DFT results

Re2S7SeTa2 (space group P3m1) by LDA → near-Fermi-level density of states (DOS, window half-width ≈ 0.4 eV) 0.714 states/eV per atom, largest on-site spin moment 0.000 Bohr magnetons, spin polarization near the Fermi level 2.40 %
Al8CuHg3 (space group Pm-3m) by r²SCAN (remark: doubtful) → near-Fermi-level density of states (DOS, window half-width ≈ 0.4 eV) 0.227 states/eV per atom, HgAl2–CuAl2 mixing energy (Fm-3m endmembers as reference) -13.09 meV atom⁻¹
trigonal BaSi2 (space group P-3m1) by r²SCAN → near-Fermi-level density of states (DOS, window half-width ≈ 0.4 eV) 0.294 states/eV per atom, G_VRH 42.31 GPa, VRH-averaged elastic modulus E 101.0 GPa, elastic tensor component C11 123.8 GPa, elastic tensor component C12 32.16 GPa, elastic tensor component C13 26.40 GPa
BaCa2MgSr2 (space group I-4m2) by HSE03 → near-Fermi-level density of states (DOS, window half-width ≈ 0.4 eV) 1.050 states/eV per atom, BaCa4Mg–BaSr4Mg mixing energy (P4/mmm endmembers as reference) 6.91 meV atom⁻¹
CNbTi (space group I41md), lattice parameters set to TiVC values by r²SCAN → near-Fermi-level density of states (DOS, window half-width ≈ 0.4 eV) 0.522 states/eV per atom
CMn3Pt (space group P-4m2), lattice parameters set to Mn3PtN values by HSE (remark: doubtful) → near-Fermi-level density of states (DOS, window half-width ≈ 0.4 eV) 0.293 states/eV per atom, largest on-site spin moment 3.750 Bohr magnetons
TaNbV3 (space group Cm) by GGA-PBEsol → near-Fermi-level density of states (DOS, window half-width ≈ 0.4 eV) 1.471 states/eV per atom, G_VRH 28.38 GPa, VRH-averaged elastic modulus E 81.14 GPa, maximum phonon frequency at Γ (simulation cell) 227.6 cm^-1, TaNb4–TaV4 mixing energy (I4/m endmembers as reference) 32.63 meV atom⁻¹, isotropic Poisson ratio (VRH) 0.429
ScTeSe (space group P1) by AM05 → near-Fermi-level density of states (DOS, window half-width ≈ 0.4 eV) 0.347 states/eV per atom
PtTa4 (space group I4/m) by r²SCAN → near-Fermi-level density of states (DOS, window half-width ≈ 0.4 eV) 0.714 states/eV per atom
ordered YSi0.25Ge0.75 (space group Cm) by GGA-PBEsol → near-Fermi-level density of states (DOS, window half-width ≈ 0.4 eV) 0.515 states/eV per atom, maximum phonon frequency at Γ (simulation cell) 295.3 cm^-1, YSi–YGe mixing energy (Cmcm endmembers as reference) 3.719 meV atom⁻¹
AlPdZr (space group Imma) by HSE (remark: doubtful: a missing or small moment may come from starting with too little spin, or none) → near-Fermi-level density of states (DOS, window half-width ≈ 0.4 eV) 0.693 states/eV per atom
W3TaSe4Te4 (space group Pmm2) by rVV10 → near-Fermi-level density of states (DOS, window half-width ≈ 0.4 eV) 0.303 states/eV per atom, G_VRH 28.27 GPa, VRH-averaged elastic modulus E 69.91 GPa, isotropic Poisson ratio (VRH) 0.236
Z-phase CrNTa by r²SCAN (remark: doubtful) → near-Fermi-level density of states (DOS, window half-width ≈ 0.4 eV) 0.308 states/eV per atom
C2CrN4Nb4V (space group Cm), (100)-plane biaxial strain: -1.5% by optB88-vdW → near-Fermi-level density of states (DOS, window half-width ≈ 0.4 eV) 0.380 states/eV per atom
ScSn4Y2Zr (space group Cm) by HSE → near-Fermi-level density of states (DOS, window half-width ≈ 0.4 eV) 0.381 states/eV per atom, maximum phonon frequency at Γ (simulation cell) 209.6 cm^-1, YScSn2–YZrSn2 mixing energy (Amm2 endmembers as reference) -3.874 meV atom⁻¹
AgLa2Ru (space group P21/m) by vdW-DF-C09 → near-Fermi-level density of states (DOS, window half-width ≈ 0.4 eV) 0.652 states/eV per atom
Nb3Fe3Ni3In2Ga (space group Imm2) by GGA-PBEsol → near-Fermi-level density of states (DOS, window half-width ≈ 0.4 eV) 0.729 states/eV per atom, spin polarization near the Fermi level -5.54 %, maximum phonon frequency at Γ (simulation cell) 242.7 cm^-1, largest on-site spin moment 1.296 Bohr magnetons, NbFeNiGa–NbFeNiIn mixing energy (F-43m endmembers as reference) 3.559 meV atom⁻¹
Co3Ge2Pt (space group P4mm) by rev-vdW-DF2 → near-Fermi-level density of states (DOS, window half-width ≈ 0.4 eV) 1.045 states/eV per atom, spin polarization near the Fermi level -57.19 %, largest on-site spin moment 1.244 Bohr magnetons
CuMoO4-III (space group P-1) by GGA-PBEsol (remark: not the ground state; doubtful: two programs disagree under PBEsol) → near-Fermi-level density of states (DOS, window half-width ≈ 0.4 eV) 0.228 states/eV per atom
Ga4HfSb4Sc3 (space group I4mm) by HSE → near-Fermi-level density of states (DOS, window half-width ≈ 0.4 eV) 0.326 states/eV per atom
Ag2MgY (space group P4/mmm) by WC → near-Fermi-level density of states (DOS, window half-width ≈ 0.4 eV) 0.631 states/eV per atom
Al9CuTi2 (space group P-3m1) by HSE12s → near-Fermi-level density of states (DOS, window half-width ≈ 0.4 eV) 0.332 states/eV per atom
NaLiNi2O4 (space group P-1) by GGA-PBEsol → near-Fermi-level density of states (DOS, window half-width ≈ 0.4 eV) 0.298 states/eV per atom, G_VRH 64.87 GPa, VRH-averaged elastic modulus E 165.7 GPa, maximum phonon frequency at Γ (simulation cell) 591.9 cm^-1, largest on-site spin moment 0.762 Bohr magnetons, NaNiO2–LiNiO2 mixing energy (P21/c endmembers as reference) 17.95 meV atom⁻¹
Ag2AuCa3Pt3Sr3 (space group C2) by LDA → near-Fermi-level density of states (DOS, window half-width ≈ 0.4 eV) 0.412 states/eV per atom
PdZr2 (space group Fmmm) by r²SCAN → near-Fermi-level density of states (DOS, window half-width ≈ 0.4 eV) 0.666 states/eV per atom
AlCo (space group P213) by GGA-PBEsol → near-Fermi-level density of states (DOS, window half-width ≈ 0.4 eV) 0.951 states/eV per atom, maximum phonon frequency at Γ (simulation cell) 418.1 cm^-1
Mn3ZnC (space group Pm-3m) by LDA → near-Fermi-level density of states (DOS, window half-width ≈ 0.4 eV) 1.147 states/eV per atom, spin polarization near the Fermi level -3.53 %, largest on-site spin moment 1.356 Bohr magnetons; vs experiment: ordered moment = 1.3 μB (powder, for Mn, 295 K, neutron diffraction)
ordered NbMo0.5W0.5 (space group Ama2) by GGA-PBEsol → near-Fermi-level density of states (DOS, window half-width ≈ 0.4 eV) 0.964 states/eV per atom, G_VRH 43.63 GPa, VRH-averaged elastic modulus E 123.2 GPa, maximum phonon frequency at Γ (simulation cell) 265.8 cm^-1, Nb3W–Mo3W mixing energy (Pm-3n endmembers as reference) -19.29 meV atom⁻¹, isotropic Poisson ratio (VRH) 0.412
Al2C4NbTi5 (space group P3m1) by LDA → near-Fermi-level density of states (DOS, window half-width ≈ 0.4 eV) 0.346 states/eV per atom
AuCuInPt (space group F222) by GGA-PBEsol → near-Fermi-level density of states (DOS, window half-width ≈ 0.4 eV) 0.310 states/eV per atom
As4LaPd4Sr (space group Cmmm) by r²SCAN → near-Fermi-level density of states (DOS, window half-width ≈ 0.4 eV) 0.364 states/eV per atom, SrPd2As2–LaPd2As2 mixing energy (I4/mmm endmembers as reference) 1.182 meV atom⁻¹
Sn2Ta (space group I4/mcm) by vdW-DF3-opt2 → near-Fermi-level density of states (DOS, window half-width ≈ 0.4 eV) 0.576 states/eV per atom